Simulation summary

MACE-MPA-0 (machine-learned potential) run on orthorhombic HfZr3O8 (C222, No. 21) finished: cell volume per atom = 14.8 Å³/atom
PET-OMat-S (machine-learned potential) run on tetragonal HfZrTi2Pd4Cu4Zn4 (I-42m, No. 121) finished: cell volume per atom = 15.1 Å³/atom
GGA-PBEsol run on Ni5InP (P4/mmm) finished: cell volume per atom = 12.0 Å³/atom
GGA-PBEsol run on trigonal NbNi2Cu3Al2 (P3m1, No. 156) finished: cell volume per atom = 13.2 Å³/atom
r²SCAN run on ZrTaSi (P-62m) finished: cell volume per atom = 17.9 Å³/atom
r²SCAN run on tetragonal TiCoCu (I4mm, No. 107), under biaxial strain of +2.4% in the (001) plane finished: cell volume per atom = 13.1 Å³/atom
GGA-PBEsol run on cubic ScNiLiAl (F-43m, No. 216) finished: cell volume per atom = 14.3 Å³/atom
PET-OMAD-S (machine-learned potential) run on tetragonal CuZr2Sb3 (P-4m2, No. 115) finished: cell volume per atom = 21.4 Å³/atom; vs observed: volume 22.51 Å³/atom (diffraction)
PET-MAD-S 1.6 (machine-learned potential) run on cubic Ti7AlN2 (Fm-3m, No. 225) finished: cell volume per atom = 14.2 Å³/atom
PET-OMat-S (machine-learned potential) run on orthorhombic Co2CuNi2Al5 (Amm2, No. 38) finished: cell volume per atom = 12.1 Å³/atom
GGA-PBEsol run on cubic Sr2FeMoS6 (Fm-3m, No. 225) finished: cell volume per atom = 20.2 Å³/atom
PET-OMAD-S (machine-learned potential) run on rhombohedral MgCdSe2 (R-3m, No. 166) finished: cell volume per atom = 21.4 Å³/atom
r²SCAN run on tetragonal Hf4Ru3Zn (P4/mmm, No. 123) finished: cell volume per atom = 17.1 Å³/atom
HSE run on Cs2NaScCl6 double perovskite (Fm-3m, No. 225) finished: cell volume per atom = 29.8 Å³/atom
DFT-LDA run on trigonal CsKGe2Sb2 (P3m1, No. 156) finished: cell volume per atom = 31.9 Å³/atom
MACE-MPA-0 (machine-learned potential) run on trigonal AgCu2Al3 (P-3m1, No. 164) finished: cell volume per atom = 14.6 Å³/atom
GGA-PBEsol run on CoNiAl (P3m1) finished: cell volume per atom = 11.8 Å³/atom
rev-vdW-DF2 run on ZrW2S8 (P-3m1) finished: cell volume per atom = 25.3 Å³/atom
r²SCAN run on NbW2AgAl5 (C2), +0.5% biaxial strain in the (100) plane finished: cell volume per atom = 16.0 Å³/atom
rev-vdW-DF2 run on monoclinic SnPTe3 (P21/m, No. 11) finished: cell volume per atom = 30.0 Å³/atom
SevenNet-0 (machine-learned potential) run on rhombohedral PdNi5Te6Se2 (R3m, No. 160), under biaxial strain of +2% in the (0001) plane finished: cell volume per atom = 21.8 Å³/atom
r²SCAN+rVV10 run on tetragonal Rh4Zn3Sn (I4/mmm, No. 139) finished: cell volume per atom = 13.9 Å³/atom
OFR2 run on tetragonal MgTaAu6 (P4/mmm, No. 123) finished: cell volume per atom = 17.2 Å³/atom
r²SCAN run on rhombohedral Ba3ZnO4 (R-3c, No. 167) finished: cell volume per atom = 18.6 Å³/atom